Computed values

MACE-MPA-0 (machine-learned potential) run on Cu2NiCo (P2/m, #10), m/n superlattice, m = 1, n = 1 finished: B_0 = 164 GPa
MACE-MPA-0 (machine-learned potential) run on Sc2BiYO6 (P-6m2, #187), m/n superlattice, m = 2, n = 2 finished: B_0 = 134 GPa
PBE run on SnCsICl2 (P4/mmm, #123) finished: B_0 = 20 GPa
PET-MAD-S 1.6 (machine-learned potential) run on Al4SbAs3 (P3m1, #156) finished: B_0 = 64 GPa
PBE run on WZ AlAs finished: B_0 = 67 GPa [lab value: AlAs (zincblende, F-43m): bulk modulus = 77 GPa]
PET-OMat-S (machine-learned potential) run on NiCoGeSi (Pmn2_1, #31), m/n superlattice, m = 2, n = 2 finished: B_0 = 159 GPa
r2SCAN+rVV10 run on MoSTe (R3m, #160) finished: B_0 = 51 GPa
PBE run on rock-salt ScN (Fm-3m) finished: B_0 = 199 GPa [lab value: bulk modulus = 221 GPa (powder, synchrotron XRD in a diamond anvil cell to 53.9 GPa)]
RPBE run on tetragonal rutile SnO2 finished: B_0 = 156 GPa [lab value: bulk modulus = 212.3 GPa (adiabatic)]
MACE-MPA-0 (machine-learned potential) run on Cd3MgSe2S2 (Cmm2, #35), m/n superlattice, m = 1, n = 1 finished: B_0 = 46 GPa
SevenNet-0 (machine-learned potential) run on Al2Mn2SiGe (P4/nmm, #129), m/n superlattice, m = 2, n = 2 finished: B_0 = 116 GPa
GFN1-xTB (tight binding) run on Al2AsP (R3m, #160), m/n superlattice, m = 2, n = 2 finished: B_0 = 68 GPa
PET-MAD-S 1.6 (machine-learned potential) run on YAlN2 (P3m1) finished: B_0 = 138 GPa
PET-OMAD-S (machine-learned potential) run on CuAu-ordered Ga2PAs (P-4m2, #115) finished: B_0 = 71 GPa
SevenNet-0 (machine-learned potential) run on Hf2PbBaO6 (P4/mmm, #123) finished: B_0 = 165 GPa
PET-OMAD-S (machine-learned potential) run on W6MoTa (R-3m, #166), m/n superlattice, m = 1, n = 1 finished: B_0 = 276 GPa